Computed values

rVV10 predicts that Cd2FeClBr5 (P3m1) (-1.5% isotropic strain within the (0001) plane) has a net spin moment of 0.44 μB/atom.
In the lab, TiCu (P4/nmm) shows a volume of 14.22 Å³/atom (diffraction). LDA gives gamma-TiCu (P4/nmm) an atomic volume of 13.2 Å3/atom.
LDA gives Nb2MnSi6 (C222) (+1% biaxial strain in the (001) plane) a near-Fermi-level density of states (DOS, window half-width ≈ 0.2 eV) of 0.356 states/eV per atom, a degree of spin polarisation around EF of -23.74 % and a largest on-site spin moment of 0.746 μB.
r²SCAN predicts that LiAgNi2F6 (Cmcm) has a largest on-site spin moment of 1.740 μB.
LDA gives CoAg (P-6m2) ([11-20] axis strained uniaxially by -1.2%) a net spin moment of 0.80 μB/atom.
GGA-PBEsol predicts that glaserite K3NaS2O8 (at p = 10 GPa) (remark: doubtful) has a directionally averaged hole effective mass (harmonic mean) of 4.837 m₀.
GGA-PBE gives Fe4O3F5 (Amm2) (-1.5% uniaxial strain along [010]) a largest on-site spin moment of 3.540 μB, a strain energy of 1.524 meV atom⁻¹ and a σ_uniaxial (tensile > 0) of -2.495 GPa.
When SnS (Fm-3m) is measured, the volume is 24.39 Å³/atom (diffraction). GGA-PBE predicts that rock-salt SnS (Fm-3m) has an atomic volume of 25.4 Å3/atom.